Benchmark for Li2TiTeO6 (Pnn2)

Band gap: calculated: HSE06 4.23 eV; PBE 2.42 eV; DD-r²SCANH with spin-orbit coupling 5.22 eV; r²SCAN 3.01 eV; r²SCAN+rVV10 3.00 eV; G0W0 from r²SCAN 4.86 eV | lab: 3.67 eV